DFT results

Ni₂Sm₂Zn in Immm
functional: PBE
formation energy: -0.4 eV/atom

BaGe₃Pt in I4mm
functional: r2SCAN
formation energy: -0.7 eV/atom

BiRhSe in P2₁3
functional: r2SCAN
formation energy: -0.5 eV/atom

LiErS2 in P-3m1
functional: HSE06
remark: 4f levels left out
computed least direct gap: 3.45 eV

Fe₂LiO₆W in Fdd2
functional: r2SCAN+U
volume: 11 Å³/atom

OS₃Si₂Zr₃ in P4/nmm
functional: PBE
formation energy: -1.6 eV/atom

AsLiSe₂ in P2₁/c
functional: r2SCAN+rVV10
density: 4.46 g/cm³
energy above competing phases: 25 meV/atom
cohesive energy: 3.14 eV/atom

KNaF2 in Fd-3m
functional: r2SCAN
net magnetic moment: 0.0 μB/atom

GeNbRh in Pnma
functional: r2SCAN
net magnetic moment: 0.0 μB/atom

BaCrLaO₆Ti in F4̄3m
functional: r2SCAN+U
computed least direct gap: 2.38 eV

CoMnSi₂Y₂ in P4/nmm
functional: r2SCAN
formation energy: -0.7 eV/atom

NaCuHf2Se5 in Cmcm
functional: r2SCAN+rVV10
net magnetic moment: 0.0 μB/atom

AlCdInTe₄ in I4̄
functional: HSEsol
net magnetic moment: 0.0 μB/atom

CSi₃Ti₅ in P6₃/mcm
functional: r2SCAN
net magnetic moment: 0.0 μB/atom

Tl2PbHgSe4 in I-42m
functional: r2SCAN+rVV10
bulk modulus: 30 GPa

CuKSe in I4/m
functional: DD-r2SCANH with spin-orbit coupling
excess of the least direct gap over the band gap by DD-r2SCANH: 0.00 eV

Fe₂O₄Sr in Cm
functional: r2SCAN
volume: 14 Å³/atom
experiment: Fe2O4Sr (P21/c): volume 14.32 Å³/atom (diffraction)

CrFeO₃ in C2/m
functional: r2SCAN
density: 4.85 g/cm³
energy above competing phases: 23 meV/atom
cohesive energy: 5.37 eV/atom
experiment: CrFeO3 (R-3c): density 5 g/cm³

CaCu₃O₄ in Pm3̄n, double counting: following, kelvin: 600
functional: PBEsol+DMFT at 600 K
magnetic ions' share of the states at the poorer edge of the gap by DMFT, taken as 0 if there is no gap or a wide band sets it: 55 %

Cl₆CrMo in R3
functional: r2SCAN+rVV10
volume: 23 Å³/atom

CdCu₂Te₄Zr in P4̄2m
functional: r2SCAN
density: 5.76 g/cm³
energy above competing phases: 41 meV/atom
cohesive energy: 3.51 eV/atom

B₂Be₆O₉ in C2
functional: r2SCAN
volume: 7 Å³/atom

layered antiperovskite I₂Na₄O
functional: HSE06, on r2SCAN's cells
HSE06 gap's slope with pressure: 145.4 meV per GPa

lead(II) hydroxide (Pb(OH)₂) in Fdd2
functional: r2SCAN+rVV10
volume: 13 Å³/atom

O₄Pb₅S in Pmmn
functional: r2SCAN+rVV10
density: 8.76 g/cm³
energy above competing phases: 23 meV/atom
cohesive energy: 4.13 eV/atom

Se₄Ta₂Tl in P3m1
functional: vdW-DF-cx
volume: 23 Å³/atom

B₂Li₅N₄Na in P2/m
functional: r2SCAN
volume: 10 Å³/atom

potassium hexafluoroantimonate(V) (KSbF₆) in P3̄1c
functional: DD-r2SCANH with spin-orbit coupling
excess of the least direct gap over the band gap by DD-r2SCANH: 0.02 eV

BiCaK in P4/nmm
functional: r2SCAN with spin-orbit coupling
spin splitting at the valence edge in r2SCAN: 0.000 meV
Rashba coefficient of the valence edge in r2SCAN: 0.00 eV Å
spin splitting at the conduction edge in r2SCAN: 0.000 meV
Rashba coefficient of the conduction edge in r2SCAN: 0.00 eV Å
valley splitting of the valence edge in r2SCAN: 0.000 meV

Ba2ZnN2 in I4/mmm
functional: HSE06 with spin-orbit coupling
excess of the least direct gap over the band gap by HSE06 with spin-orbit coupling: 0.11 eV
narrowing of HSE06's band gap by spin-orbit coupling: 0.07 eV

Co₄O₅ in C2/m
functional: r2SCAN+U
largest atomic moment: 2.70 μB
magnetisation: 0.00 T

Fe₂OS₂Sr in Pmmn
functional: r2SCAN
volume: 19 Å³/atom